Simulation summary

When iron aluminate (I4<sub>1</sub>/amd) is calculated with r2SCAN+U, the theoretical minimum direct band gap is 2.97 eV.
When Ru2NbIn (Fm-3m) is calculated with HSE06, the theoretical minimum direct band gap is 0.61 eV.
When pyrite platinum pernitride is calculated with HSE06, the theoretical minimum direct band gap is 2.92 eV, the crystallographic density D<sub>x</sub> is 13.54 g/cm³ and the ΔE vs. competing phases is 455 meV atom⁻¹.
When MoMg<sub>2</sub>O<sub>4</sub> (Fd-3m) is calculated with HSE06, the theoretical minimum direct band gap is 2.60 eV.
We ran r2SCANh on molybdenum trioxide (P-1) and found that its theoretical minimum direct band gap is 2.70 eV and its crystallographic density D<sub>x</sub> is 4.46 g/cm³. Experimentally, MoO3 (molybdite, Pnma) has a density of 4.709 g/cm³ (X-ray density). Experimentally, MoO3 (orthorhombic alpha-MoO3, Pnma) has a smallest direct gap of 3.2 eV (nanostructure, diffuse reflectance spectroscopy).
When mercury titanate (R-3) is calculated with r2SCANh, the theoretical minimum direct band gap is 2.85 eV, the theoretical E<sub>g</sub> (with SOC) is 2.77 eV, the crystallographic density D<sub>x</sub> is 8.04 g/cm³ and the ΔE vs. competing phases is 52 meV atom⁻¹.
We ran HSE06 on Be<sub>5</sub>CdSe<sub>6</sub> (P31m) and found that its theoretical minimum direct band gap is 4.00 eV, its theoretical E<sub>g</sub> (with SOC) is 3.71 eV, its crystallographic density D<sub>x</sub> is 4.68 g/cm³ and its ΔE vs. competing phases is 41 meV atom⁻¹.
We ran HSE06 on Sm<sub>3</sub>LiSiSe<sub>4</sub>S<sub>3</sub> (P6<sub>3</sub>) (remark: 4f levels left out) and found that its theoretical minimum direct band gap is 2.50 eV.